When BaIn2SnO6 in R-3, #148 is calculated with DFT-r2SCAN, the elastic constant C33 is 125.8 GPa, the elastic constant C44 is 22.84 GPa, the Poisson's ratio (Hill average) is 0.297, the longitudinal speed of sound in a polycrystal is 5.105 km/s, the transverse speed of sound in a polycrystal is 2.743 km/s and the elastic Debye temperature is 355.5 K. When Na2CdSiSe4 in I-42m, #121 is calculated with DFT-HSE06, the calculated band gap is 2.10 eV. We ran PET-MAD-S 1.6+D3(BJ) (machine-learned potential) on KInCl3 in R3, #146 (remark: without LO-TO splitting) and found that its highest zone-center phonon frequency is 261 cm-1. We ran DFT-r2SCAN on CsAlSe2 in C2/c, #15 and found that its hole mass (harmonic mean over directions) is 1.512 m_e, its shear modulus (Hill average) is 7.37 GPa, its Young's modulus (Hill average) is 18.99 GPa, its Poisson's ratio (Hill average) is 0.288 and its longitudinal speed of sound in a polycrystal is 2.554 km/s. When Ge2HgS2Te in P-3m1, #164 is calculated with AM05, the volume is 21.9 Å³/atom. When In4BNSb4 in R3m, #160 is calculated with PET-OMat-S (machine-learned potential), the elastic constant C44 is 16.98 GPa, the Poisson's ratio (Hill average) is 0.346, the Vickers hardness (empirical estimate) is 2.246 GPa, the longitudinal speed of sound in a polycrystal is 3.320 km/s, the transverse speed of sound in a polycrystal is 1.612 km/s and the elastic Debye temperature is 177.2 K. When V2CSb in P63/mmc, #194 is calculated with DFT-PBEsol, the volume is 13.2 Å³/atom. When Ag8Ni in I4/mmm, #139 is calculated with PBEsol+SOC, the calculated band gap is 0.00 eV. We ran DFT-r2SCAN on Cs2CrClBr5 in I4mm, #107 (+2.4% equibiaxial strain in (001), other strain components zero) and found that its density of states within about 0.2 eV of the Fermi level is 1.289 states/eV per atom, its spin polarisation near the Fermi level is 55.98 %, its largest spin moment on one atom is 2.840 μB, its energy relative to the unstrained cell is 3.274 meV/atom and its mean in-plane stress, positive in tension is 0.546 GPa. We ran DFT-PBEsol on Ca2ReO4 in I4/mmm, #139 and found that its volume is 12.6 Å³/atom. When stannite CuMn2InSe4 (+1% uniaxial deformation along [110], cell otherwise fixed) is calculated with DFT-HSE06, the calculated band gap is 1.86 eV. In experiments on unstrained NbIr (P4/mmm), the volume is 15.68 Å³/atom (diffraction). When CuAu-type NbIr (-2% uniaxial deformation along [001]) is calculated with DFT-PBEsol, the volume is 15.4 Å³/atom. We ran DFT-r2SCAN on CaIn2SrCl6 in R3, #146 and found that its mean electron effective mass is 0.81 m_e. We ran DFT-r2SCAN on Ti3NbSi2 in Fmm2, #42 and found that its lattice constant a is 4.978 Å, its lattice constant b is 8.663 Å, its lattice constant c is 8.694 Å, its density is 5.185 g/cm³ and its mean distance to the nearest neighbour is 2.581 Å. We ran rev-vdW-DF2 on Sn2SeTe in Pmn21, #31 (+1.6% uniaxial deformation along [100]) and found that its calculated smallest direct gap is 0.556 eV. When YMnC2 in Cmcm, #63 (parallel spins) is calculated with DFT (LDA), the net magnetic moment is 0.36 μB/atom.